First-principles data

Measurements on MoO3 (orthorhombic alpha-MoO3, Pnma) find a smallest direct gap of 3.2 eV (nanostructure, diffuse reflectance spectroscopy). When beta′-MoO3 is calculated with HSE06 hybrid DFT, the calculated least direct gap is 2.83 eV.
We ran AMSET without the carriers' screening of phonons (r2SCAN's bands fitted to HSE06's, with spin-orbit coupling) on hexagonal Li3P (space group P63/mmc) and found that its mobility of electrons at 600 K by AMSET is 56 cm²/(V s), its peak power factor with electrons at 600 K by AMSET is 8.1 μW/(cm K²), its Seebeck coefficient with 10¹⁹ electrons per cm³ at 600 K by AMSET is -272 μV/K, its peak figure of merit with electrons at 600 K for an assumed lattice is 0.35, its mobility of electrons at 600 K by AMSET along the second-best axis is 48 cm²/(V s) and its rate at which polar phonons scatter electrons in the pure crystal at 600 K is 105.1 per ps.
We ran r2SCAN+rVV10 on the (110) surface plane of orthorhombic CdBe2Se3 (space group Cmc21) and found that its surface energy is 0.55 J/m².
We ran r2SCAN+U on the (130) surface of MnO2 (space group I4/m) and found that its surface energy is 1.12 J/m².
We ran r2SCAN+rVV10 on CaMgGeO4 olivine and found that its formation energy is -2.73 eV per atom.
We ran derived from AMSET without the carriers' screening of phonons (r2SCAN's bands fitted to HSE06's, with spin-orbit coupling), and from the phonons' Boltzmann equation (r2SCAN+rVV10) on zincblende CdS (space group F-43m) (temperature: 300, bands: hse06, carriers: holes, doping: 19) and found that its peak figure of merit with holes at 300 K for the calculated lattice is 0.0201.
When monoclinic Gd2W4O15 (space group P21/c) is calculated with Boltzmann equation in r2SCAN+U (remark: without scattering by spins), the ratio of the best direction's lattice thermal conductivity to the worst's at 300 K by the Boltzmann equation in r2SCAN+U is 1.53, the lattice thermal conductivity in its worst direction at 300 K by the Boltzmann equation in r2SCAN+U is 0.78 W/(m K) and the mean lattice thermal conductivity in r2SCAN+U at 300 K is 1.01 W/(m K).
We ran r2SCAN meta-GGA on trigonal YSc2N3 (space group P-3m1) and found that its volume is 12.4 Å³ per atom.
When orthorhombic La2MnO2Se2 (space group Cmc21) is calculated with r2SCAN meta-GGA, the shear modulus is 35 GPa and the Young's modulus is 92 GPa.
When orthorhombic MnRh4Zn3 (space group Pmmm) is calculated with r2SCAN meta-GGA, the volume is 13.4 Å³ per atom.
When the (001) surface plane of monoclinic Ba3Si4P6 (space group P21/m) is calculated with r2SCAN+rVV10, the surface energy is 0.77 J/m².
We ran r2SCAN meta-GGA on ScCu4Hg (space group F-43m) and found that its net magnetic moment is 0.00 μB per atom.
We ran perturbation theory (r2SCAN) on monoclinic CdZn2Te3 (space group Cc) and found that its electronic permittivity, as AMSET was given it is 7.8.
When trigonal MgGeTeO6 (space group P-31c) is calculated with Boltzmann equation in r2SCAN, the share of the lattice thermal conductivity that is tunnelling between modes at 300 K by the Boltzmann equation in r2SCAN is 3.23 %, the ratio of the best direction's lattice thermal conductivity to the worst's at 300 K by the Boltzmann equation in r2SCAN is 2.32, the lattice thermal conductivity in its worst direction at 300 K by the Boltzmann equation in r2SCAN is 6.35 W/(m K), the mean width of the phonons, as a share of their frequency, at 300 K by the Boltzmann equation in r2SCAN is 1.18 % and the mean lattice thermal conductivity in r2SCAN at 300 K is 11.9 W/(m K).
When orthorhombic Pd3Tl2Sb (space group Cmcm) is calculated with r2SCAN, intrinsic part, bands filled at 300 K, the spin Hall conductivity in r2SCAN with the spin along its own flow is 377 ħ/e S/cm and the spin Hall conductivity in r2SCAN is 298 ħ/e S/cm.
We ran strained cells' stresses (r2SCAN) on orthorhombic Mg2InSbN4 (space group Pmn21) and found that its longitudinal modulus, as AMSET was given it is 217 GPa.
When the (112) surface plane of tetragonal LaMn2Ge2 (space group I4/mmm) is calculated with r2SCAN meta-GGA, the surface energy is 1.24 J/m².
When BiTaO4 (phase not stated) is measured, the band gap is 2.7 eV. We ran GW (G0W0@r2SCAN) on orthorhombic BiTaO4 (start: r²SCAN) and found that its calculated band gap is 4.64 eV.
When Fe9O10 (space group P-1) is calculated with r2SCAN+U, the volume is 10.4 Å³ per atom.
When tetragonal Ce7ZrO16 (space group P4/mmm) is calculated with r2SCAN meta-GGA, the volume is 13.1 Å³ per atom.
When tetragonal CsSrP (space group P4/nmm) is calculated with TASK, the calculated excess of the least direct gap over the band gap in TASK is 0.14 eV.
We ran r2SCAN+U on EuCu3O4 (space group Pm-3n) and found that its free path beyond which half of the heat is carried at 300 K by the Boltzmann equation in r2SCAN+U is 15.2 nm and its share of the heat-carrying phonons' scattering that is by four-phonon collisions at 300 K by the Boltzmann equation in r2SCAN+U is 4.0 %.
We ran r2SCAN+rVV10 on orthorhombic CsAgCu2Cl4 (space group I222) and found that its calculated band gap is 2.33 eV.
When AlSiO3 (space group P-31m) is calculated with r2SCAN meta-GGA, the density is 3.19 g/cm³, the energy above competing phases is 82 meV/atom and the cohesive energy is 6.29 eV/atom.
We ran r2SCAN meta-GGA on Hf2AlC MAX phase (space group P63/mmc) and found that its width of the hyperbolic range of photon energy is 0.00 eV, its chroma C* is 5, its lightness L* is 71, its redness a* is 3, its yellowness b* is 4 and its least plasma energy over polarisations is 2.39 eV.
Experimentally, CaCu3Ti4O12 (Im-3) has an ordered moment of 1 μB (perovskite-like, powder, for Cu, neutron diffraction). When cubic CaCu3Ti4O12 (space group Im-3) is calculated with r2SCAN meta-GGA, the largest atomic moment is 0.64 μB, the magnetisation is 0.00 T and the lead of parallel spins over the best other order is -6 meV per magnetic atom.
We ran r2SCAN meta-GGA on monoclinic Na3Mn4Te6 (space group C2/m) and found that its formation energy is -0.75 eV per atom.
When rhombohedral Sc2PS (space group R-3m) is calculated with phonons alone in r2SCAN, at 300 K, the mean free path of electrons at 300 K is 9.5 nm and the phonon-limited resistivity at 300 K is 14.86 μΩ cm.
When the (11-26) surface plane of rhombohedral Fe7Pt6 (space group R-3m) is calculated with r2SCAN meta-GGA, the surface energy is 1.99 J/m².
When K2GeAs2 (space group Ibam) is calculated with G0W0@r2SCAN (with r2SCAN's spin-orbit coupling added), the calculated least direct gap by G0W0 with spin-orbit coupling is 2.09 eV and the calculated excess of the least direct gap over the band gap by G0W0 with spin-orbit coupling is 0.12 eV.
We ran r2SCAN+U on triclinic NiV2O6 (space group P-1) (remark: without LO-TO splitting) and found that its highest zone-center phonon frequency is 1004 cm⁻¹.
We ran Boltzmann equation in r2SCAN+rVV10, with Mg's mass set to 87.6 on Mg2Al2S5 (space group P-3m1) (temperature: 300, mass of: Mg, mass: 87.6) and found that its mean lattice thermal conductivity at 300 K by the Boltzmann equation in r2SCAN, with one element's mass changed is 7.68 W/(m K), its lattice thermal conductivity in its best direction at 300 K by the Boltzmann equation in r2SCAN, with one element's mass changed is 10.86 W/(m K), its lattice thermal conductivity in its worst direction at 300 K by the Boltzmann equation in r2SCAN, with one element's mass changed is 1.33 W/(m K), its ratio of the best direction's lattice thermal conductivity to the worst's at 300 K by the Boltzmann equation in r2SCAN, with one element's mass changed is 8.19, its mean lattice thermal conductivity with one isotope of each element at 300 K by the Boltzmann equation in r2SCAN, with one element's mass changed is 7.83 W/(m K) and its mean width of the phonons, as a share of their frequency, at 300 K by the Boltzmann equation in r2SCAN, with one element's mass changed is 1.74 %.